Relaxed structures from a DFT study of Mn on Bi's site in SrBi2Ta2O9 (Cmc21)

They can include metastable forms and reference structures, such as a clean host or a free molecule. Learned potentials proposed many of the starting structures, and made any amorphous part.

A periodic cell (Bi35MnO162Sr18Ta36, charge +4), relaxed in r2SCAN with forces of up to 0.10 eV/Å left:
252
Lattice="12.5713 8.3291 0 12.5713 -8.3291 0 0 0 -16.6749" pbc="T T T"
Bi 7.68 -1.664 -16.625
Mn 5.131 2.462 -16.585
O 4.457 1.052 -16.527
Bi 17.567 -1.174 -16.276
Bi 20.094 1.575 -16.262
Bi 17.568 4.342 -16.297
Bi 7.744 4.605 -16.333
O 10.509 -2.686 -15.523
O 14.753 -2.696 -15.523
O 2.079 0.046 -15.458
O 22.965 0.088 -15.522
O 10.451 2.87 -15.546
O 14.715 2.851 -15.502
O 10.86 -5.476 -15.414
O 14.328 -5.501 -15.38
O 10.893 0.068 -15.393
O 14.291 0.055 -15.402
O 10.892 5.617 -15.411
O 14.245 5.601 -15.416
O 6.126 2.73 -15.327
O 18.895 -2.639 -15.182
O 6.272 -2.532 -15.233
O 18.856 0.14 -15.104
O 18.824 2.912 -15.094
O 8.635 4.59 -14.209
O 12.512 -7.154 -14.098
O 12.611 -1.623 -14.08
O 8.604 -0.967 -14.147
O 16.535 -0.985 -14.134
O 21.187 1.827 -14.105
O 12.562 3.914 -14.084
O 16.52 4.596 -14.118
Ta 10.489 -6.932 -14.001
Sr 12.53 -4.15 -13.96
Ta 10.437 -1.352 -14.02
Ta 14.671 -1.369 -13.998
Ta 2.154 1.419 -13.983
Sr 12.59 1.39 -14.001
Ta 10.501 4.179 -14.017
Ta 14.658 4.188 -14.015
Sr 12.59 6.979 -13.983
O 3.938 1.812 -13.758
Bi 7.58 -4.378 -13.491
Bi 20.09 -1.552 -13.478
Bi 17.589 1.23 -13.517
Bi 4.939 -1.622 -13.437
Bi 17.491 -4.383 -13.318
Bi 7.686 1.179 -13.324
O 10.402 2.699 -12.773
O 14.721 -2.857 -12.746
O 10.448 -2.846 -12.744
O 2.032 -0.066 -12.715
O 23.014 -0.071 -12.729
O 14.685 2.716 -12.726
O 10.851 -5.587 -12.608
O 14.188 -5.591 -12.611
O 10.869 -0.053 -12.629
O 14.3 -0.035 -12.608
O 10.851 5.503 -12.621
O 14.259 5.505 -12.63
O 6.287 -0.121 -12.397
O 6.259 -2.901 -12.331
O 18.812 -2.85 -12.281
O 18.85 -0.081 -12.317
O 6.371 2.713 -12.312
O 18.855 2.672 -12.313
O 16.51 -4.53 -11.371
O 3.934 -1.756 -11.398
O 8.623 1.029 -11.418
O 8.593 -4.523 -11.328
O 12.577 -3.889 -11.294
O 21.171 -1.752 -11.316
O 16.546 1.054 -11.274
O 12.526 1.651 -11.33
O 12.565 7.161 -11.283
Sr 12.552 -6.962 -11.208
Ta 10.442 -4.168 -11.23
Ta 14.594 -4.174 -11.225
Sr 12.562 -1.382 -11.212
Ta 10.547 1.398 -11.221
Ta 14.713 1.381 -11.224
Sr 12.581 4.182 -11.194
Ta 10.452 6.924 -11.223
Ta 14.632 6.94 -11.225
Bi 7.539 -1.298 -10.701
Bi 17.598 -1.243 -10.733
Bi 5.021 1.512 -10.701
Bi 20.116 1.523 -10.748
Bi 7.552 4.322 -10.719
Bi 17.597 4.278 -10.736
O 10.446 -2.686 -9.965
O 14.685 -2.699 -9.955
O 23.032 0.081 -9.956
O 10.422 2.871 -9.975
O 14.653 2.852 -9.95
O 2.117 0.07 -9.947
O 10.867 -5.484 -9.842
O 14.284 -5.497 -9.838
O 10.835 0.074 -9.839
O 14.256 0.063 -9.847
O 10.852 5.607 -9.835
O 14.291 5.604 -9.839
O 6.278 0.068 -9.574
O 18.881 0.068 -9.55
O 6.288 -2.72 -9.55
O 18.83 -2.701 -9.528
O 18.836 2.831 -9.55
O 6.297 2.867 -9.548
O 8.61 -1.034 -8.566
O 3.965 1.741 -8.592
O 12.584 -7.165 -8.515
Ta 10.468 -6.923 -8.451
O 12.555 -1.625 -8.534
Ta 14.672 -1.371 -8.451
O 16.519 -1.009 -8.543
O 21.189 1.774 -8.541
O 12.564 3.927 -8.525
O 8.615 4.545 -8.523
O 16.528 4.523 -8.536
Sr 12.568 -4.157 -8.411
Ta 10.474 -1.383 -8.443
Ta 2.104 1.396 -8.443
Sr 12.584 1.397 -8.405
Ta 10.473 4.178 -8.44
Ta 14.672 4.177 -8.444
Sr 12.565 6.955 -8.428
Bi 7.556 -4.359 -7.96
Bi 17.637 -4.341 -7.965
Bi 5.003 -1.587 -7.95
Bi 20.136 -1.565 -7.997
Bi 7.563 1.197 -7.957
Bi 17.6 1.238 -8.027
O 10.446 -2.851 -7.17
O 14.673 -2.84 -7.159
O 2.13 -0.066 -7.165
O 23.025 -0.068 -7.174
O 10.473 2.688 -7.184
O 14.691 2.701 -7.165
O 10.866 -5.601 -7.06
O 14.314 -5.595 -7.056
O 10.872 -0.055 -7.062
O 14.271 -0.051 -7.064
O 10.862 5.502 -7.057
O 14.271 5.505 -7.067
O 6.303 -2.865 -6.754
O 18.872 -2.861 -6.789
O 6.292 -0.129 -6.791
O 18.884 -0.066 -6.806
O 6.341 2.691 -6.773
O 18.827 2.682 -6.788
O 8.607 -4.555 -5.776
O 3.951 -1.772 -5.775
O 8.626 0.997 -5.783
O 16.53 0.973 -5.777
O 12.575 7.185 -5.765
Sr 12.57 -6.946 -5.654
O 16.539 -4.512 -5.657
Ta 10.463 -4.183 -5.672
Ta 14.68 -4.182 -5.665
O 12.556 -3.934 -5.73
O 21.197 -1.776 -5.743
Sr 12.593 -1.405 -5.665
Ta 10.472 1.368 -5.67
Ta 14.673 1.381 -5.665
O 12.595 1.614 -5.723
Ta 10.483 6.927 -5.671
Ta 14.66 6.926 -5.673
Sr 12.577 4.149 -5.648
Bi 7.515 -1.264 -5.261
Bi 17.568 -1.127 -5.307
Bi 20.102 1.528 -5.261
Bi 7.622 4.341 -5.284
Bi 17.561 4.34 -5.2
Bi 5.053 1.559 -5.15
O 10.436 -2.71 -4.376
O 14.648 -2.729 -4.368
O 2.054 0.052 -4.37
O 23.057 0.077 -4.384
O 14.721 2.84 -4.381
O 10.465 2.851 -4.41
O 10.855 -5.502 -4.279
O 14.249 -5.518 -4.28
O 10.889 0.042 -4.283
O 14.307 0.027 -4.274
O 10.908 5.609 -4.292
O 14.275 5.595 -4.294
O 18.849 -2.68 -4.069
O 6.303 -2.721 -3.997
O 6.303 0.058 -4
O 18.877 0.061 -4.027
O 18.813 2.828 -4.031
O 6.308 2.955 -4.011
O 3.953 1.739 -3.108
O 8.648 4.596 -3.053
O 16.57 -1.132 -3.009
O 21.177 1.763 -3.022
O 12.593 3.916 -2.969
O 16.526 4.583 -2.989
O 12.549 -7.13 -2.885
Ta 10.465 -6.931 -2.897
Sr 12.562 -4.186 -2.921
O 12.577 -1.659 -2.935
Ta 10.557 -1.385 -2.89
Ta 14.714 -1.378 -2.891
O 8.663 -0.958 -2.892
Ta 2.131 1.402 -2.897
Sr 12.6 1.41 -2.878
Ta 10.476 4.186 -2.904
Ta 14.667 4.193 -2.882
Sr 12.592 6.972 -2.893
Bi 17.652 -4.031 -2.818
Bi 7.52 -4.449 -2.555
Bi 20.142 -1.504 -2.492
Bi 5.022 -1.586 -2.424
Bi 7.677 0.957 -2.372
Bi 17.614 1.186 -2.39
O 14.771 -2.869 -1.597
O 10.479 -2.837 -1.584
O 2.101 -0.067 -1.6
O 22.964 -0.072 -1.619
O 10.455 2.703 -1.632
O 14.71 2.716 -1.604
O 10.806 -5.568 -1.48
O 14.37 -5.589 -1.482
O 14.307 -0.06 -1.51
O 10.926 -0.036 -1.512
O 10.883 5.504 -1.513
O 14.247 5.525 -1.506
O 18.897 -2.936 -1.374
O 6.328 -2.945 -1.251
O 6.051 2.61 -1.254
O 6.429 -0.318 -1.188
O 18.897 -0.127 -1.214
O 18.852 2.649 -1.25
O 3.939 -1.836 -0.255
O 8.658 0.924 -0.267
O 12.63 -3.912 -0.169
O 21.202 -1.834 -0.224
O 16.544 0.995 -0.215
O 12.598 1.628 -0.184
O 12.531 7.218 -0.192
Sr 12.583 -6.94 -0.089
O 8.533 -4.375 -0.102
Ta 10.375 -4.184 -0.103
Ta 14.509 -4.14 -0.109
Ta 2.138 -1.384 -0.109
Sr 12.564 -1.342 -0.071
Ta 10.477 1.379 -0.122
Ta 14.683 1.383 -0.113
Sr 12.581 4.148 -0.115
Ta 10.552 6.953 -0.118
O 16.624 -4.62 -0.008

A periodic cell (Bi35MnO162Sr18Ta36, charge +2, atomic moments summing to 1.9 μB), relaxed in r2SCAN:
252
Lattice="12.5713 8.3291 0 12.5713 -8.3291 0 0 0 -16.6749" pbc="T T T"
Mn 6.745 1.412 -16.541
Bi 7.616 -1.559 -16.398
Bi 17.643 -1.29 -16.311
Bi 20.126 1.526 -16.268
Bi 17.591 4.27 -16.296
Bi 7.762 4.518 -16.301
O 10.416 -2.673 -15.554
O 14.647 -2.693 -15.528
O 2.134 0.057 -15.485
O 23.012 0.101 -15.54
O 14.647 2.836 -15.523
O 10.468 2.909 -15.536
O 10.828 -5.483 -15.388
O 14.367 -5.498 -15.396
O 6.41 0.105 -15.426
O 10.769 0.081 -15.4
O 14.235 0.064 -15.427
O 10.906 5.626 -15.398
O 14.272 5.601 -15.411
O 6.632 2.66 -15.325
O 6.317 -2.735 -15.141
O 18.913 -2.693 -15.146
O 18.874 0.065 -15.106
O 18.828 2.826 -15.096
O 12.541 -7.158 -14.115
O 12.542 -1.607 -14.125
O 8.589 -1.075 -14.059
O 16.507 -1.021 -14.145
O 21.19 1.758 -14.103
O 12.573 3.913 -14.081
O 16.523 4.535 -14.137
O 8.658 4.612 -14.136
Ta 10.5 -6.938 -14.004
Sr 12.579 -4.166 -14.017
Ta 10.455 -1.394 -14.009
Ta 14.657 -1.373 -14.037
Ta 2.185 1.415 -14.01
Sr 12.566 1.381 -13.988
Ta 10.51 4.19 -14
Ta 14.658 4.169 -14.018
Sr 12.598 6.983 -13.995
O 3.977 1.765 -13.793
Bi 17.591 -4.499 -13.487
Bi 7.564 -4.404 -13.501
Bi 4.976 -1.633 -13.462
Bi 20.107 -1.579 -13.495
Bi 17.599 1.181 -13.542
Bi 7.667 1.11 -13.39
O 10.483 -2.884 -12.757
O 14.631 -2.833 -12.757
O 10.429 2.69 -12.766
O 2.048 -0.075 -12.735
O 23.043 -0.098 -12.743
O 14.685 2.697 -12.739
O 10.869 -5.612 -12.608
O 14.21 -5.596 -12.638
O 10.859 -0.064 -12.626
O 14.261 -0.044 -12.64
O 10.898 5.499 -12.605
O 14.266 5.49 -12.636
O 6.269 -0.148 -12.351
O 6.275 -2.929 -12.327
O 18.825 -2.893 -12.316
O 18.852 -0.111 -12.316
O 6.385 2.647 -12.328
O 18.84 2.642 -12.318
O 16.519 -4.521 -11.507
O 3.944 -1.773 -11.424
O 8.629 0.989 -11.375
O 8.614 -4.549 -11.334
Ta 14.642 -4.183 -11.264
O 12.585 -3.925 -11.279
O 21.191 -1.776 -11.317
O 16.523 1 -11.321
O 12.542 1.633 -11.326
O 12.585 7.168 -11.275
Sr 12.581 -6.958 -11.226
Ta 10.464 -4.19 -11.235
Sr 12.57 -1.408 -11.223
Ta 10.516 1.38 -11.224
Ta 14.69 1.36 -11.24
Sr 12.587 4.159 -11.193
Ta 10.467 6.919 -11.228
Ta 14.646 6.933 -11.24
Bi 17.599 -1.264 -10.758
Bi 5.04 1.497 -10.751
Bi 7.538 4.316 -10.758
Bi 7.539 -1.307 -10.718
Bi 20.099 1.502 -10.747
Bi 17.594 4.261 -10.74
O 10.447 -2.688 -9.988
O 14.718 -2.713 -9.969
O 2.149 0.058 -9.957
O 23.03 0.081 -9.973
O 14.671 2.834 -9.962
O 10.437 2.863 -9.977
O 14.329 -5.506 -9.862
O 14.255 0.041 -9.858
O 10.873 -5.497 -9.839
O 10.861 0.06 -9.838
O 10.87 5.604 -9.835
O 14.301 5.593 -9.85
O 6.276 -2.722 -9.557
O 6.277 0.066 -9.586
O 18.87 0.051 -9.552
O 18.838 2.828 -9.558
O 6.289 2.85 -9.575
O 18.831 -2.717 -9.548
O 8.612 -1.039 -8.568
O 3.973 1.739 -8.568
O 12.59 -7.179 -8.549
Ta 10.477 -6.937 -8.463
O 12.567 -1.644 -8.537
Ta 10.472 -1.395 -8.459
Ta 14.671 -1.385 -8.461
O 16.519 -1.008 -8.546
Ta 2.118 1.392 -8.457
O 21.195 1.764 -8.544
O 12.573 3.914 -8.533
Ta 10.462 4.175 -8.451
Ta 14.668 4.163 -8.453
O 8.615 4.545 -8.537
O 16.526 4.511 -8.547
Sr 12.589 -4.171 -8.441
Sr 12.578 1.389 -8.416
Sr 12.577 6.944 -8.435
Bi 7.543 -4.396 -7.975
Bi 17.601 -4.353 -7.995
Bi 4.981 -1.61 -7.969
Bi 20.113 -1.587 -7.984
Bi 7.528 1.181 -7.976
Bi 17.578 1.17 -7.972
O 10.452 -2.875 -7.202
O 14.69 -2.854 -7.178
O 2.125 -0.078 -7.177
O 23.042 -0.091 -7.199
O 10.455 2.682 -7.198
O 14.686 2.694 -7.171
O 10.883 -5.624 -7.067
O 14.295 -5.609 -7.071
O 10.857 -0.067 -7.064
O 14.271 -0.058 -7.071
O 10.876 5.487 -7.062
O 14.272 5.495 -7.073
O 6.263 -2.914 -6.777
O 18.826 -2.876 -6.783
O 6.26 -0.14 -6.819
O 18.869 -0.115 -6.77
O 6.292 2.673 -6.801
O 18.834 2.653 -6.774
O 8.621 -4.565 -5.787
O 16.522 -4.559 -5.752
O 12.575 -3.936 -5.769
O 3.943 -1.797 -5.787
O 21.197 -1.785 -5.778
O 16.521 0.978 -5.786
O 12.577 7.179 -5.759
Sr 12.58 -6.956 -5.658
Ta 10.476 -4.198 -5.689
Ta 14.667 -4.183 -5.673
Sr 12.571 -1.403 -5.664
O 8.608 0.997 -5.731
Ta 10.461 1.367 -5.683
Ta 14.678 1.37 -5.67
O 12.581 1.626 -5.742
Sr 12.572 4.146 -5.661
Ta 10.473 6.923 -5.683
Ta 14.663 6.922 -5.677
Bi 7.511 -1.347 -5.303
Bi 17.606 -1.263 -5.229
Bi 20.099 1.525 -5.23
Bi 4.994 1.581 -5.23
Bi 7.55 4.322 -5.216
Bi 17.575 4.302 -5.188
O 10.475 -2.709 -4.427
O 14.643 -2.702 -4.387
O 2.099 0.062 -4.391
O 23.028 0.081 -4.417
O 14.729 2.843 -4.379
O 10.464 2.853 -4.414
O 10.876 -5.5 -4.286
O 14.259 -5.506 -4.288
O 14.264 0.044 -4.282
O 10.876 0.065 -4.286
O 10.894 5.613 -4.289
O 14.263 5.59 -4.291
O 6.274 0.035 -4.087
O 6.279 -2.719 -4.017
O 18.847 -2.703 -4.026
O 18.877 0.046 -4.006
O 6.359 2.779 -4.024
O 18.826 2.81 -4.001
O 8.609 -1.027 -3.145
O 3.95 1.765 -3.06
O 12.568 -7.172 -2.954
O 16.518 -1.046 -2.969
O 21.194 1.781 -2.993
O 12.578 3.911 -2.967
O 8.628 4.557 -3.047
Ta 10.486 -6.936 -2.904
Sr 12.575 -4.151 -2.868
O 12.518 -1.58 -2.936
Ta 10.474 -1.397 -2.923
Ta 14.678 -1.371 -2.898
Ta 2.113 1.4 -2.894
Sr 12.56 1.393 -2.904
Ta 10.472 4.189 -2.91
Ta 14.658 4.191 -2.885
O 16.517 4.639 -2.938
Sr 12.579 6.962 -2.879
Bi 7.657 1.094 -2.818
Bi 20.108 -1.583 -2.49
Bi 7.594 -4.451 -2.432
Bi 5.045 -1.619 -2.39
Bi 17.641 1.172 -2.439
Bi 17.616 -4.419 -2.309
O 10.424 -2.859 -1.645
O 14.586 -2.825 -1.619
O 2.118 -0.072 -1.616
O 23.022 -0.09 -1.644
O 10.406 2.707 -1.641
O 14.661 2.713 -1.597
O 10.854 -5.614 -1.503
O 14.303 -5.589 -1.507
O 10.685 -0.041 -1.49
O 14.256 -0.021 -1.508
O 10.872 5.494 -1.506
O 14.242 5.514 -1.508
O 6.356 2.453 -1.267
O 6.355 -2.865 -1.189
O 18.916 -2.932 -1.246
O 6.592 -0.067 -1.244
O 18.882 -0.142 -1.228
O 18.853 2.653 -1.222
O 16.556 -4.336 -0.304
O 3.951 -1.835 -0.265
O 8.601 -4.519 -0.232
O 12.546 -3.949 -0.169
O 21.219 -1.769 -0.177
O 16.551 1.026 -0.176
O 12.471 1.627 -0.2
O 12.573 7.207 -0.185
Sr 12.601 -6.92 -0.077
Ta 10.477 -4.189 -0.118
Ta 14.72 -4.172 -0.126
Ta 2.132 -1.385 -0.111
Sr 12.549 -1.414 -0.113
Ta 10.542 1.423 -0.116
Ta 14.739 1.358 -0.128
Sr 12.59 4.178 -0.1
Ta 10.524 6.952 -0.117
O 8.476 1.276 -0.037

A periodic cell (Bi35MnO162Sr18Ta36, atomic moments summing to 3.8 μB), relaxed in r2SCAN with forces of up to 0.10 eV/Å left:
252
Lattice="12.5713 8.3291 0 12.5713 -8.3291 0 0 0 -16.6749" pbc="T T T"
Mn 6.234 1.428 -16.496
Bi 7.622 -1.354 -16.264
Bi 17.615 -1.24 -16.317
Bi 20.12 1.553 -16.283
Bi 17.605 4.317 -16.297
Bi 7.632 4.404 -16.31
O 10.448 -2.691 -15.537
O 14.672 -2.692 -15.523
O 2.128 0.061 -15.494
O 23.022 0.081 -15.524
O 10.475 2.867 -15.517
O 14.684 2.852 -15.52
O 10.856 -5.495 -15.397
O 14.354 -5.499 -15.386
O 10.849 0.057 -15.397
O 14.258 0.051 -15.401
O 10.886 5.61 -15.4
O 14.261 5.602 -15.402
O 6.359 0.085 -15.191
O 6.441 2.772 -15.187
O 6.322 -2.701 -15.112
O 18.867 -2.699 -15.138
O 18.867 0.081 -15.113
O 18.84 2.856 -15.097
O 12.55 -7.167 -14.1
O 12.559 -1.637 -14.093
O 8.618 -1.077 -14.123
O 16.519 -1.004 -14.118
O 21.195 1.771 -14.113
O 12.575 3.914 -14.077
O 8.639 4.57 -14.118
O 16.522 4.562 -14.124
Ta 10.488 -6.932 -14.007
Sr 12.583 -4.173 -14.001
Ta 10.494 -1.391 -14.01
Ta 14.677 -1.378 -14.019
Ta 2.165 1.406 -14.007
Sr 12.563 1.394 -14
Ta 10.488 4.182 -14.007
Ta 14.667 4.178 -14.015
Sr 12.583 6.97 -13.989
O 3.968 1.758 -13.822
Bi 17.621 -4.513 -13.627
Bi 7.559 -4.371 -13.503
Bi 5.019 -1.576 -13.505
Bi 20.096 -1.589 -13.518
Bi 7.612 1.167 -13.497
Bi 17.596 1.195 -13.535
O 10.467 -2.868 -12.743
O 14.671 -2.854 -12.746
O 2.061 -0.088 -12.735
O 23.036 -0.086 -12.737
O 10.443 2.694 -12.741
O 14.69 2.695 -12.745
O 10.868 -5.609 -12.614
O 14.214 -5.604 -12.623
O 10.86 -0.061 -12.624
O 14.258 -0.058 -12.627
O 10.885 5.496 -12.614
O 14.264 5.49 -12.62
O 6.287 -2.893 -12.329
O 18.824 -2.898 -12.341
O 6.294 -0.122 -12.35
O 18.858 -0.106 -12.328
O 6.357 2.652 -12.349
O 18.841 2.663 -12.321
O 16.518 -4.588 -11.399
O 3.947 -1.768 -11.383
O 8.622 -4.556 -11.329
Ta 14.677 -4.193 -11.255
O 12.566 -3.918 -11.287
O 21.191 -1.78 -11.331
O 8.63 0.981 -11.327
O 16.514 0.994 -11.338
O 12.563 1.628 -11.313
O 12.568 7.171 -11.281
Sr 12.575 -6.958 -11.22
Ta 10.478 -4.182 -11.229
Sr 12.577 -1.407 -11.21
Ta 10.482 1.375 -11.226
Ta 14.672 1.369 -11.239
Sr 12.575 4.154 -11.201
Ta 10.466 6.924 -11.23
Ta 14.66 6.929 -11.239
Bi 17.597 -1.241 -10.768
Bi 5.028 1.553 -10.784
Bi 7.522 4.335 -10.79
Bi 7.545 -1.24 -10.736
Bi 20.107 1.538 -10.744
Bi 17.6 4.314 -10.747
O 10.446 -2.696 -9.964
O 14.705 -2.71 -9.966
O 2.125 0.066 -9.957
O 23.019 0.074 -9.96
O 10.453 2.848 -9.958
O 14.682 2.844 -9.963
O 10.875 -5.503 -9.837
O 14.28 -5.505 -9.847
O 14.263 0.047 -9.846
O 10.881 0.051 -9.838
O 10.867 5.599 -9.838
O 14.281 5.599 -9.844
O 18.834 -2.698 -9.561
O 6.27 0.079 -9.565
O 18.864 0.073 -9.557
O 6.288 2.865 -9.58
O 18.84 2.853 -9.552
O 6.29 -2.698 -9.55
O 8.622 -1.01 -8.554
O 16.52 -1.007 -8.552
O 3.952 1.765 -8.566
O 16.52 4.538 -8.55
O 12.573 -7.19 -8.53
Ta 10.475 -6.931 -8.453
Ta 14.676 -6.928 -8.458
O 12.571 -1.642 -8.527
Ta 10.474 -1.38 -8.454
Ta 14.673 -1.384 -8.459
O 21.194 1.772 -8.549
O 12.572 3.917 -8.525
Ta 10.459 4.178 -8.451
Ta 14.668 4.172 -8.453
O 8.617 4.546 -8.541
Sr 12.582 -4.162 -8.438
Sr 12.577 1.396 -8.423
Sr 12.573 6.945 -8.433
Bi 7.536 -4.365 -7.967
Bi 17.599 -4.347 -7.994
Bi 5.015 -1.577 -7.974
Bi 20.105 -1.578 -7.982
Bi 7.527 1.2 -7.981
Bi 17.593 1.189 -7.97
O 10.455 -2.861 -7.185
O 14.691 -2.861 -7.183
O 2.12 -0.08 -7.182
O 23.029 -0.083 -7.184
O 10.451 2.691 -7.182
O 14.683 2.692 -7.181
O 10.878 -5.612 -7.061
O 14.273 -5.611 -7.062
O 10.872 -0.058 -7.06
O 14.271 -0.06 -7.063
O 10.876 5.493 -7.06
O 14.27 5.495 -7.064
O 6.288 -2.88 -6.768
O 18.832 -2.876 -6.784
O 6.267 -0.111 -6.785
O 18.869 -0.104 -6.771
O 6.291 2.68 -6.797
O 18.834 2.673 -6.769
O 8.623 -4.556 -5.776
O 16.521 -4.564 -5.767
O 3.946 -1.78 -5.776
O 21.195 -1.779 -5.779
O 8.615 0.994 -5.758
O 16.517 0.994 -5.775
O 12.572 7.185 -5.752
Ta 10.473 -4.182 -5.676
Ta 14.671 -4.18 -5.672
O 12.572 -3.922 -5.749
Sr 12.569 -1.396 -5.653
Ta 10.464 1.373 -5.675
Ta 14.671 1.375 -5.668
O 12.57 1.631 -5.742
Sr 12.573 4.151 -5.653
Ta 10.471 6.926 -5.675
Ta 14.668 6.93 -5.674
Sr 12.577 -6.952 -5.65
Bi 7.523 -1.264 -5.227
Bi 17.601 -1.227 -5.192
Bi 5.014 1.58 -5.205
Bi 20.098 1.557 -5.19
Bi 7.545 4.343 -5.202
Bi 17.588 4.34 -5.177
O 10.448 -2.7 -4.41
O 14.674 -2.695 -4.404
O 2.11 0.074 -4.4
O 23.029 0.078 -4.404
O 10.449 2.85 -4.4
O 14.71 2.86 -4.398
O 10.878 -5.499 -4.282
O 14.265 -5.498 -4.28
O 10.866 0.057 -4.279
O 14.26 0.055 -4.28
O 10.88 5.606 -4.283
O 14.261 5.604 -4.287
O 6.286 -2.689 -3.992
O 18.853 -2.682 -4.015
O 6.278 0.077 -4.013
O 18.863 0.083 -3.99
O 6.353 2.805 -4.01
O 18.835 2.862 -3.988
O 12.575 -7.177 -2.962
O 12.542 -1.612 -2.967
O 8.605 -1.006 -3.033
O 16.513 -1.012 -2.982
O 3.952 1.772 -3.036
O 21.196 1.784 -2.991
O 12.572 3.913 -2.973
O 8.626 4.555 -3.011
O 16.512 4.621 -2.959
Ta 10.476 -6.927 -2.895
Ta 14.682 -6.928 -2.889
Sr 12.576 -4.151 -2.862
Ta 10.462 -1.38 -2.901
Ta 14.664 -1.373 -2.893
Sr 12.553 1.394 -2.862
Ta 10.471 4.18 -2.893
Ta 14.66 4.189 -2.885
Sr 12.574 6.959 -2.872
Bi 7.589 1.201 -2.626
Bi 7.552 -4.363 -2.409
Bi 5.023 -1.579 -2.359
Bi 20.111 -1.563 -2.441
Bi 17.596 1.201 -2.396
Bi 17.599 -4.378 -2.317
O 10.45 -2.859 -1.633
O 14.622 -2.843 -1.631
O 2.121 -0.084 -1.623
O 23.031 -0.082 -1.631
O 10.446 2.7 -1.622
O 14.684 2.703 -1.623
O 10.874 -5.611 -1.502
O 14.294 -5.602 -1.5
O 10.799 -0.052 -1.491
O 14.255 -0.049 -1.508
O 10.879 5.497 -1.503
O 14.24 5.501 -1.503
O 6.404 2.661 -1.25
O 18.868 -2.867 -1.225
O 6.331 -2.84 -1.192
O 18.873 -0.1 -1.219
O 6.343 0.021 -1.177
O 18.838 2.691 -1.207
O 16.55 -4.384 -0.29
O 8.618 -4.54 -0.218
O 12.564 -3.941 -0.172
O 3.938 -1.827 -0.249
O 21.204 -1.767 -0.21
O 16.507 0.998 -0.223
O 12.556 1.625 -0.187
O 12.577 7.202 -0.184
Sr 12.594 -6.931 -0.075
Ta 10.478 -4.183 -0.117
Ta 14.713 -4.175 -0.118
Ta 2.104 -1.391 -0.106
Sr 12.559 -1.402 -0.102
O 8.563 1.107 -0.1
Ta 10.428 1.382 -0.106
Ta 14.66 1.372 -0.117
Sr 12.569 4.146 -0.092
Ta 10.486 6.938 -0.115
